Q: What does r2SCAN give for Bi substituting for Al (site 1 of 2) in rhombohedral Al4C3 (1 in 28)?
A: The computed widest gap near the Fermi level is 1.505 eV and the computed gap between filled and empty levels is 0.000 eV.
In experiments on undoped Al4C3 (R-3m), the band gap is 2.0 eV (approximate value).

Q: What does r2SCAN give for a neutral Sc monovacancy (V_Sc) (site 2 of 3) in InN6Sc3Y2 (space group C2) (36-atom cell) (remark: doubtful: the moment doesn't fit the electron count, so bands are partly filled on this k-mesh)?
A: The computed widest gap near the Fermi level is 1.184 eV and the computed gap between filled and empty levels is 0.000 eV.

Task: estimate the PBEsol result for P-site Sb (Sb_P) in CaO8P2Sn (space group C2/m) (1 in 6).
Answer: computed widest gap near the Fermi level 2.839 eV and computed gap between filled and empty levels 2.839 eV

Q: What does DD-PBE0 give for Na2PtTe2 (space group Cmc21)?
A: The computed widest gap near the Fermi level is 1.367 eV and the computed gap between filled and empty levels is 1.367 eV.

Q: What does HSE06 give for Sc-site Zr (Zr_Sc) in AlLu2O6Sc (space group C2/m) (1 in 4)?
A: The computed widest gap near the Fermi level is 4.094 eV, the computed gap between filled and empty levels is 1.047 eV, the net spin moment of the cell is 1 μB and the largest spin moment on one atom is 0.329 μB.

Task: estimate the HSE06 result for F5KZr (space group Immm).
Answer: computed widest gap near the Fermi level 8.388 eV and computed gap between filled and empty levels 8.388 eV

Q: What does HSE06 give for LiCNS (space group Pnma)?
A: The computed widest gap near the Fermi level is 4.716 eV and the computed gap between filled and empty levels is 4.716 eV.

Q: What does r2SCAN give for Te substituting for Ge in cubic antiperovskite Ca3GeO (space group Pm-3m) (1 in 8)?
A: The computed widest gap near the Fermi level is 0.303 eV and the computed gap between filled and empty levels is 0.000 eV.
As measured, Ca3GeO (Imma) has an optical gap of 0.8 eV (from a Tauc plot for a direct gap, at room temperature, by diffuse reflectance, on a pressed powder).

Task: estimate the GW (G₀W₀@HSE06) result for a neutral Te-on-S antisite (Te_S) in S2TeZn3 (space group Imm2) (30-atom cell).
Answer: computed widest gap near the Fermi level 2.696 eV and computed gap between filled and empty levels 2.696 eV

Q: What does r2SCAN+D4 give for AlAs4Ga2In (space group Pmm2)?
A: The computed widest gap near the Fermi level is 1.025 eV and the computed gap between filled and empty levels is 1.025 eV.

Q: What does HISS give for a neutral Se interstitial (Se_i) in Cd6S2Se3Te (space group P3m1) (48-atom cell)?
A: The computed widest gap near the Fermi level is 1.032 eV and the computed gap between filled and empty levels is 1.032 eV.

Q: What does HISS give for Ta-site Ru (Ru_Ta) in double perovskite AlO6Sr2Ta (1 in 4) (remark: doubtful)?
A: The computed widest gap near the Fermi level is 3.678 eV.

Task: estimate the HSE06 result for Se-site I (I_Se) (site 2 of 4) in Pb7Se4Te3 (space group Cm) (1 in 12).
Answer: computed widest gap near the Fermi level 0.798 eV and computed gap between filled and empty levels 0.000 eV

Task: estimate the DSH result for BrCsO4 (space group I4_1/amd).
Answer: computed widest gap near the Fermi level 9.408 eV and computed gap between filled and empty levels 9.408 eV

Q: What does HSE06 give for F-site O (O_F) (site 4 of 6) in BCrF6In (space group P1) (8.33% O)?
A: The computed widest gap near the Fermi level is 1.213 eV, the computed gap between filled and empty levels is 0.727 eV, the net spin moment of the cell is 7 μB and the largest spin moment on one atom is 3.623 μB.

Task: estimate the N12 result for a neutral La monovacancy (V_La) in H4La2Po (space group R-3m) (49-atom cell).
Answer: computed widest gap near the Fermi level 0.881 eV and computed gap between filled and empty levels 0.000 eV

Q: What does HSE06 give for Cd-site Ag (Ag_Cd) (site 1 of 4) in Cd4Te7Zn3 (space group R3m) (1 in 12)?
A: The computed widest gap near the Fermi level is 1.361 eV and the computed gap between filled and empty levels is 0.000 eV.

Task: estimate the HSE06+D3(BJ) result for a neutral Te-on-Mo antisite (Te_Mo) (next to 5 S and 1 Te) in MoS3TeW (space group Pm) (24-atom cell).
Answer: computed widest gap near the Fermi level 0.412 eV and computed gap between filled and empty levels 0.344 eV

Q: What does CAM-B3LYP give for Bi substituting for Ga (site 1 of 2) in GaSe (space group P-6m2) (1 in 16)?
A: The computed widest gap near the Fermi level is 3.763 eV and the computed gap between filled and empty levels is 3.763 eV.
Experiment gives undoped GaSe (P-6m2) a band gap of 2.0 eV (300 K).

Task: estimate the HSE06 result for Hg-site In (In_Hg) (site 3 of 3) in BeHg3S4 (space group P1) (1 in 12).
Answer: computed widest gap near the Fermi level 1.149 eV and computed gap between filled and empty levels 0.000 eV

Q: What does LDA give for ISiTe (space group C2/m)?
A: The computed widest gap near the Fermi level is 0.859 eV and the computed gap between filled and empty levels is 0.859 eV.

Q: What does DD-r2SCANH give for a neutral Cu interstitial (Cu_i) in Cl6MgMn2 (space group C2/m) (36-atom cell) (remark: not the ground state)?
A: The computed widest gap near the Fermi level is 4.045 eV, the computed gap between filled and empty levels is 1.519 eV, the net spin moment of the cell is 39 μB and the largest spin moment on one atom is 4.648 μB.

Task: estimate the HSE06+D3(BJ) result for ClPd3Pt3S11 (space group C2/m) (middle pair).
Answer: computed widest gap near the Fermi level 0.760 eV and computed gap between filled and empty levels 0.000 eV

Q: What does PBEsol give for Ba-site Sr (Sr_Ba) (site 2 of 2) in Ba2MnO3 (space group C2/c) (1 in 8) (remark: not the ground state)?
A: The computed widest gap near the Fermi level is 0.421 eV and the computed gap between filled and empty levels is 0.421 eV.